Computed values

MACE-MPA-0 (machine-learned potential) predicts that Ni4GeSi3 in Pm has a Voigt–Reuss–Hill shear modulus of 70.31 GPa and a Hill Young's modulus EH of 183.5 GPa.
r2SCANh gives MgZnSSe in Pmm2 (+2% uniaxial strain along [001]) a calculated minimum direct band gap of 3.098 eV.
DFT (PBE) gives Cu2SrO3 in Cmmm an a-axis lattice constant of 3.981 Å, a b lattice parameter of 11.58 Å, a ρ_calc of 5.328 g/cm3, a mean nearest-neighbour distance of 2.033 Å, a shortest center-to-vertex distance in the Cu coordination polyhedron of 1.908 Å and a distance from copper to the furthest atom in its first coordination sphere of 1.991 Å. Experimentally, it has a = 3.93 Å (290 K, powder X-ray diffraction, on the paper's own axes).
DFT (PBEsol) predicts that SnSi2C3 in Cmc21 has a volume of 11.9 Å³ per atom.
DFT (PBEsol) predicts that ordered Ta0.5Nb0.5P in Pc (Pc site ordering, fraction of unlike pairs = 38%) has an energy difference ΔE with respect to the C2 ordered configuration of 0.252 meV atom⁻¹.
rev-vdW-DF2 predicts that ordered W0.25Mo0.75Se2 in Pmm2 (+1.5% uniaxial deformation along [100]) has an a-axis lattice constant of 3.352 Å, a b lattice parameter of 13.00 Å, a c of 5.702 Å, a ρ_calc of 7.373 g/cm3, a mean nearest-neighbour distance of 2.537 Å and a shortest center-to-vertex distance in the Mo coordination polyhedron of 2.536 Å.
DFT (PBE) predicts that a nanosheet of MoSeTe (isotropic in-plane strain of +1.2%) has an electron affinity χ of 4.03 eV.
DFT-LDA predicts that Fe2CoNi in Imm2 (remark: doubtful: it includes the strain energy of another functional's geometry) has a ΔHf of 0.12 eV atom⁻¹.
PBEsol+U gives ZnAl2O4 spinel in Fd-3m (-1.2% biaxial strain in the (001) plane) an effective mass of electrons of 0.36 m0.
r2SCAN meta-GGA predicts that a nanosheet of ordered ZrS1.5Se0.5 has a VBM depth below vacuum of 6.48 eV.
DFT-LDA gives CoCdF4 in P4/mmm a volume of 11.0 Å³ per atom.
DFT (PBEsol) predicts that silicon ditelluride (SiTe2) in I-42d (remark: doubtful) has an effective mass of electrons of 0.37 m0.